DFT results

Formula; Space group; Case; Method; Remark; Cell volume per atom [Å³ per atom]; lab value
RuAgF6; P-31c; at 20 GPa; DFT-HSE06; -; 11; -
Fe5In2Si; Fmmm; -; DFT-PBEsol; not the ground state; 12; -
RuNiSi; P4/nmm; -; DFT-PBEsol; -; 12; -
Cd5Se4Te; R3m; -; DFT-PBEsol; -; 29; -
YAgO2; R-3m; -; DFT (LDA); -; 16; -
alpha-nickel molybdate; C2/m; biaxially strained by +1.6% in the (100) plane; DFT-r2SCAN; -; 12; -
Zr3Ti3CN2; P31m; -; DFT-PBEsol; -; 14; -
ZnO; R3m; -; rigid-ion Morse (force field); -; 12; ZnO (P63mc): volume 11.90 Å³/atom (298 K, diffraction)
Ti3Co13; P-6m2; -; MACE-MPA-0 (machine-learned potential); -; 12; -
BaGe2; P6/mmm; -; DFT-r2SCAN; -; 28; BaGe2 (I41/amd): volume 27.93 Å³/atom (diffraction)
Pb2CuO2ClBr; I4mm; -; DFT-r2SCAN; -; 19; -
lanthanum yttrium oxide; R-3; biaxially strained by -0.75% in the (11-20) plane; DFT-r2SCAN; -; 16; -
Ba3SrGe2O8; Amm2; -; MACE-MPA-0 (machine-learned potential); -; 15; -
NbCo4Ga3; I4/mmm; -; DFT-PBEsol; -; 12; -
Ga3As2Sb; P31m; -; DFT-PBEsol; -; 25; -
Hf4SeS3Te4; Cm; -; r2SCAN+D3(BJ); -; 27; -